Simulation summary

At the r²SCAN level, Mg2SiSe4 (space group Pnma, No. 62) shows an average volume per atom of 23.4 Å³/atom.
At the r²SCAN level, Na6(SO4)2ClF (space group Fm-3m) shows an average volume per atom of 14.0 Å³/atom. Experimentally, Na6(SO4)2ClF (Fm-3m) has a volume of 14.19 Å³/atom (diffraction).
At the r²SCAN level, Rb2Sr3I8 (space group C2/m) shows an average volume per atom of 52.9 Å³/atom.
At the r²SCAN level, ZnIn2SiN4 (space group I-42m) shows an average volume per atom of 12.7 Å³/atom.
According to r²SCAN, Sr2Mn2O5 (space group Pbam, No. 55) has an average volume per atom of 12.5 Å³/atom. As measured, it has a volume of 12.58 Å³/atom (diffraction).
At the r²SCAN+rVV10 level, TlDyS2 (space group R-3m, No. 166) shows an average volume per atom of 25.7 Å³/atom.
According to r²SCAN, ScIrO4 (space group P21/c, No. 14) has an average volume per atom of 11.2 Å³/atom.
At the r²SCAN+rVV10 level, NaYCl4 (space group P-1) shows an average volume per atom of 24.3 Å³/atom.
According to optB86b-vdW, Sb4As2Se3 (space group C2/m, No. 12) has an average volume per atom of 27.5 Å³/atom.
At the r²SCAN level, HfNi4As2 (space group P42/mnm, No. 136) shows an average volume per atom of 13.0 Å³/atom.
At the r²SCAN level, Ti5GaSb2 (space group I4/mcm, No. 140) shows an average volume per atom of 17.6 Å³/atom.
According to r²SCAN, Th2Al2C3 (space group Pnnm, No. 58) has an average volume per atom of 15.8 Å³/atom.
At the r²SCAN+rVV10 level, Na4BaAs2 (space group R-3m, No. 166) shows an average volume per atom of 26.6 Å³/atom.
At the r²SCAN level, Sr6Ga3O (space group Cmc21) shows an average volume per atom of 34.9 Å³/atom.
According to r²SCAN+U, Mn23FeO32 (space group P-1, No. 2) has an average volume per atom of 11.3 Å³/atom.
According to GGA-PBEsol, Ti3Zn2Al2 (space group Cmmm) has an average volume per atom of 15.2 Å³/atom.
At the r²SCAN level, K3BrCl2 (space group P-3m1, No. 164) shows an average volume per atom of 32.7 Å³/atom.
According to HSEsol, Na2GeTe4 (space group P21/c) has an average volume per atom of 32.5 Å³/atom.
At the r²SCAN level, half-Heusler MgPdSb shows an average volume per atom of 20.8 Å³/atom.
At the r²SCAN+rVV10 level, GeTe (space group Pnma, No. 62) shows an average volume per atom of 28.3 Å³/atom. In experiments on GeTe (Fm-3m), the volume is 27.16 Å³/atom (diffraction).
At the r²SCAN level, rhombohedral FeF3 shows an average volume per atom of 12.8 Å³/atom. In the lab, it shows a volume of 12.98 Å³/atom (diffraction).
According to r²SCAN, KZnAs (space group P63/mmc) has an average volume per atom of 26.2 Å³/atom. Measurements on it find a volume of 26.43 Å³/atom (diffraction).
At the r²SCAN+U level, Cu3MgV4O14 (space group P1, No. 1) shows an average volume per atom of 13.3 Å³/atom.
At the r²SCAN+U level, BaYFe2O5 (space group Pmma, No. 51) shows an average volume per atom of 13.0 Å³/atom. Experimentally, BaYFe2O5 (Pmma) has a volume of 12.97 Å³/atom (diffraction).
At the r²SCAN+rVV10 level, LaP3O9·3H2O (space group P-6) shows an average volume per atom of 10.6 Å³/atom. Experiment gives it a volume of 10.91 Å³/atom (298 K, diffraction).
According to r²SCAN+rVV10, Na3BP2 (space group P21/c) has an average volume per atom of 22.5 Å³/atom. Experimentally, it has a volume of 23.12 Å³/atom (diffraction).
According to r²SCAN, Rb2Na(CO3)F (space group C2, No. 5) has an average volume per atom of 16.5 Å³/atom.
According to r²SCAN, Sc4AuCd3 (space group P4/mmm) has an average volume per atom of 21.2 Å³/atom.
At the HSE level, Sc4V2O9 (space group P-3c1, No. 165) shows an average volume per atom of 11.1 Å³/atom.
At the r²SCAN+rVV10 level, K3Au3As2 (space group R-3m, No. 166) shows an average volume per atom of 26.7 Å³/atom.
At the r²SCAN level, HfCuSi2 (space group P4/nmm, No. 129) shows an average volume per atom of 15.1 Å³/atom.
At the r²SCAN level, Fe3Al2Si4 (space group Cmcm, No. 63) shows an average volume per atom of 12.2 Å³/atom. Experimentally, it has a volume of 12.81 Å³/atom (293 K, diffraction).